Computed values

At the CHGNet 0.3.0 (machine-learned potential) level, rock-salt InN (No. 225) shows a cell volume per atom of 13.2 A^3/atom. In experiments on InN (P63mc), the volume is 15.39 Å³/atom (diffraction).
At the DFT (PBE) level, bcc Fe (No. 229) shows a N(E) within ~0.2 eV of EF of 0.959 states/eV per atom, a Fermi velocity averaged over the Fermi surface of 3.955 10⁵ m/s, a near-EF spin polarization of 47.87 %, a polycrystalline shear modulus in the Voigt-Reuss-Hill approximation of 88.45 GPa, an isotropic Young's modulus in the Voigt–Reuss–Hill (VRH) scheme of 230.2 GPa and an elastic constant C11 of 276.8 GPa. Measurements on Fe (Im-3m) find a shear modulus of 80.26 GPa (298 K, 99.9% Fe), a Young's modulus of 206 GPa (commercially pure) and a C11 of 233 GPa (single crystal, 293 K).
At the SevenNet-l3i5 (machine-learned potential) level, cubic perovskite CsSnI3 (-2% uniaxial strain along [001]) shows a cell volume per atom of 49.1 A^3/atom. When unstrained CsSnI3 (Pnma) is measured, the volume is 43.59 Å³/atom (300 K, diffraction).
According to r2SCAN meta-GGA, NaNiVO4 (No. 63) has a largest on-site spin moment of 1.680 Bohr magnetons.
At the PBE0@PBE level, In2GaBN4 (No. 6) shows a theoretical minimum vertical band gap of 2.384 eV.
At the DFT (PBEsol) level, Ba3ZrHf2O9 (No. 123) (+1% biaxial strain in the (001) plane) shows a unit cell dimension a of 4.200 angstrom, a c of 12.42 angstrom, a mass per unit volume of 7.614 g/cm^3, a mean nearest-neighbor separation of 2.254 angstrom, a shortest O–X distance (X in the first shell) of 2.059 angstrom and a lattice strain Δd/d0 of the (001) planes of -0.476 %.
At the HSE06@PBE level, rutile-type ZrO2 shows a theoretical band-gap energy of 5.61 eV. When ZrO2 (phase not stated) is measured, the band gap is 5.8 eV (indirect).
At the DFT (PBE) level, GaBi (P4/nmm) shows a formation energy per atom of 0.04 eV atom⁻¹.
At the DFT (PBEsol) level, ScGaAl6N8 (No. 12) (+0.75% biaxial strain in the (100) plane) shows a unit cell dimension a of 9.187 angstrom, a b-axis length of 4.209 angstrom, a c of 8.292 angstrom, a mass per unit volume of 4.511 g/cm^3, a mean nearest-neighbor separation of 2.012 angstrom and a shortest Ga–X distance (X in the first shell) of 2.008 angstrom.
According to SevenNet-0 (machine-learned potential), SrAl4 (No. 139) has a cell volume per atom of 22.3 A^3/atom.
According to DFT (PBE), ordered Sc0.5In0.5N (No. 25) (+1.5% biaxial strain in the (001) plane) has an effective mass of electrons of 0.19 m0.
According to MACE-MPA-0 (machine-learned potential), NiCr2Se4 (Fd-3m) (+1.5% uniaxial strain along [001], other dimensions held) has a strain energy per atom of 1.589 meV atom⁻¹ and a uniaxial tensile stress (negative in compression) of 1.737 GPa.
At the DFT (PBE) level, VTiSi2 (No. 65) (on the lattice of HfTiSi2) shows a N(E) within ~0.2 eV of EF of 0.859 states/eV per atom.
At the MACE-MPA-0 (machine-learned potential) level, IrPdSi2 (No. 31) shows a softest optical mode frequency at q = 0 (negative if unstable) of 72.53 cm^-1.
According to PBE+D3(BJ), ZrBr4 (P2/c) (on the lattice of ZrCl4) has a theoretical minimum vertical band gap of 2.398 eV.
At the DFT (PBEsol) level, In2GaAs3 (No. 156) shows an elastic constant C44 of 26.14 GPa, a Poisson's ratio (Hill) of 0.285, an empirical Vickers hardness estimate of 4.441 GPa, a polycrystalline longitudinal sound velocity of 4.217 km s⁻¹, a transverse sound velocity vt of the polycrystalline aggregate of 2.312 km s⁻¹ and a Debye temperature from elastic constants of 257.9 K.
At the rigid-ion Morse (force field) level, tetragonal BaTiO3 (P4mm) (+1% uniaxial strain along [100]) (remark: doubtful; without LO-TO splitting) shows a highest optical phonon frequency at Γ of 644 cm^-1. Experimentally, unstrained BaTiO3 (P4mm) has a highest zone-centre phonon of 515 cm⁻¹ (single crystal, Raman).
At the DFT (PBEsol) level, Sn5Si7 (No. 8) shows a formation energy per atom of 0.15 eV atom⁻¹.
According to r2SCAN meta-GGA, LiTaS3 (No. 161) (remark: without LO-TO splitting) has a highest optical phonon frequency at Γ of 464 cm^-1.
According to DFT (PBE), MgZr (No. 187) has a N(E) within ~0.2 eV of EF of 0.654 states/eV per atom.
According to PET-OMat-S (machine-learned potential), CsBrF6 (No. 148) (-2.25% uniaxial strain along [0001]) has a cell volume per atom of 19.3 A^3/atom. Experiment gives unstrained CsBrF6 (R-3) a volume of 17.48 Å³/atom (diffraction).
According to SCAN, CrNi2B3 (Amm2) has a theoretical band-gap energy of 0.00 eV.
At the r2SCAN meta-GGA level, a 2D form of Ta2W2S4Te3Se shows a N(E) within ~0.2 eV of EF of 0.555 states/eV per atom.
According to PET-MAD-S 1.6 (machine-learned potential), SrAgSeCl (No. 129) has a B0 of 42 GPa.
According to DFT-LDA, L11 NiCu has a unit cell dimension a of 2.441 angstrom, a c of 12.05 angstrom, a mass per unit volume of 9.794 g/cm^3 and a mean nearest-neighbor separation of 2.441 angstrom.
At the DFT-LDA level, NiO (F-43m) shows a N(E) within ~0.2 eV of EF of 1.101 states/eV per atom, a Fermi velocity averaged over the Fermi surface of 3.036 10⁵ m/s, a near-EF spin polarization of -16.15 %, a polycrystalline shear modulus in the Voigt-Reuss-Hill approximation of 16.71 GPa, an isotropic Young's modulus in the Voigt–Reuss–Hill (VRH) scheme of 48.70 GPa and an elastic constant C11 of 196.1 GPa. When NiO (Fm-3m) is measured, the shear modulus is 90.8 GPa (at 298 K, from the elastic constants) and the Young's modulus is 231.9 GPa (single crystal, 298 K).
According to GFN1-xTB (tight binding), SnSi3 (P-4m2) has a polycrystalline shear modulus in the Voigt-Reuss-Hill approximation of 32.85 GPa, an isotropic Young's modulus in the Voigt–Reuss–Hill (VRH) scheme of 86.72 GPa, an elastic constant C11 of 128.4 GPa, an elastic constant C12 of 45.22 GPa, an elastic constant C13 of 64.79 GPa and an elastic constant C33 of 116.8 GPa.
At the DFT (PBE) level, TiCo (No. 221) (remark: doubtful) shows a near-EF spin polarization of 30.69 %.
According to DFT (PBE), CdSnSbBi (R3m) (on the lattice of PbSnSbBi) has a N(E) within ~0.2 eV of EF of 0.704 states/eV per atom and a Fermi velocity averaged over the Fermi surface of 5.392 10⁵ m/s.
At the r2SCAN meta-GGA level, La2Pd2ZnSn (No. 7) shows a N(E) within ~0.4 eV of EF of 0.616 states/eV per atom.
According to DFT (PBEsol), a sheet of HfNbS4 (+1.2% uniaxial strain along a shortest lattice vector) has a work function of 5.46 eV.
According to DFT (PBE), rock-salt SrTe (-1.2% uniaxial strain along [001]) has a mass per unit volume of 4.746 g/cm^3, a mean nearest-neighbor separation of 3.321 angstrom, a shortest Sr–X distance (X in the first shell) of 3.321 angstrom, a longest center-to-vertex distance in the Sr coordination polyhedron of 3.367 angstrom and a strain averaged over the two transverse directions of 0.155 %. Experimentally, unstrained SrTe (rock-salt, Fm-3m) has a density of 4.83 g/cm³.